Simulation summary

r²SCAN+D3(BJ)-ATM gives wurtsalt ZnZrN2 a static dielectric constant κ of 35.1. r2SCAN predicts that Rb3YBr6 (space group R-3) has a static dielectric constant κ of 5.7. PBEsol predicts that Cd4MgS4Se (space group R3m) (remark: doubtful) has a static dielectric constant κ of 9.4. r2SCAN predicts that FrRb2Ag3As2 (space group R-3m) has a static dielectric constant κ of 11.0. BLYP+D3(BJ) gives BeCd3S4 (space group P-43m) (+1% biaxial strain in the (001) plane, other dimensions held) a static dielectric constant κ of 9.6. r2SCAN gives KTlH2F4 (space group I422) a static dielectric constant κ of 13.2. r2SCAN gives chalcopyrite CuBSe2 (+1% biaxial strain in the (001) plane) a static dielectric constant κ of 9.9. r2SCAN predicts that Be3Zn3TeSe5 (space group Cm) has a static dielectric constant κ of 9.0. r2SCAN predicts that Cu2Al2SO3 (space group Pm) (remark: doubtful) has a static dielectric constant κ of 13.5. r²SCAN+D3(BJ) gives CsKAg2O4 (space group C2) (-2% biaxial strain in the (001) plane) a static dielectric constant κ of 6.6. r2SCAN gives LiNbO3-type ZnSnO3 (space group R3c) a static dielectric constant κ of 15.8. r²SCAN+D3(BJ)-ATM predicts that CuTaO3 (space group C2/m) has a static dielectric constant κ of 13.0. r2SCAN gives MgLi2SiTe4 (space group I-42m) a static dielectric constant κ of 7.7. PBEsol predicts that Sr2MgPbS4 (space group P2/m) has a static dielectric constant κ of 20.9. r2SCAN predicts that ScVO4 (space group P2/c) (at 3 GPa) has a static dielectric constant κ of 32.5. PBEsol gives MgBeZn2S4 (space group R3m) a static dielectric constant κ of 8.4. PBEsol predicts that Ca3BSbO3 (space group P63/mmc) has a static dielectric constant κ of 13.9. r2SCAN predicts that Sc2AlInO6 (space group P21/c) has a static dielectric constant κ of 28.0. PBEsol predicts that Ac3LuO6 (space group Cm) has a static dielectric constant κ of 22.4. r2SCAN gives KAgF2 (space group R-3m) a static dielectric constant κ of 3.9. Measurements on Li2GeO3 (Cmc21) find a static permittivity of 6.36 (powder, Hakki-Coleman microwave resonator). PBEsol gives Li2GeO3 (space group Cc) a static dielectric constant κ of 6.7. r2SCAN predicts that GaAl3P2Sb2 (space group P-4m2) (+2% uniaxial strain along [001]) (remark: doubtful) has a static dielectric constant κ of 11.7. PBEsol gives CdHgC4N4SeS3 (space group P1) a static dielectric constant κ of 5.7. PBEsol predicts that AgVF6 (space group C2/m) (+1% uniaxial strain along [010]) (remark: doubtful) has a static dielectric constant κ of 8.0. PBEsol gives PbFCl-type LaSeF (space group P4/nmm) (remark: doubtful) a static dielectric constant κ of 17.9. PBEsol predicts that Ba2AlNbO6 (space group Fm-3m) (at 3 GPa) has a static dielectric constant κ of 24.0. PBEsol predicts that Ca4AsSe2Cl (space group I4/mmm) (remark: doubtful) has a static dielectric constant κ of 13.2. PBEsol predicts that Mg4S3Te (space group R3m) (remark: doubtful) has a static dielectric constant κ of 7.3. LDA gives KAgF6 (space group R-3m) (at 1.5 GPa) a static dielectric constant κ of 5.3. r2SCAN predicts that Ba2LuPO6 (space group Fm-3m) (+0.8% biaxial strain in the (001) plane) has a static dielectric constant κ of 21.8. PBEsol gives CdN6 (space group C2) a static dielectric constant κ of 8.0. r²SCAN+D3(BJ)-ATM gives ZnAl4As4S (space group R3m) (+2.4% biaxial strain in the (0001) plane) a static dielectric constant κ of 10.5.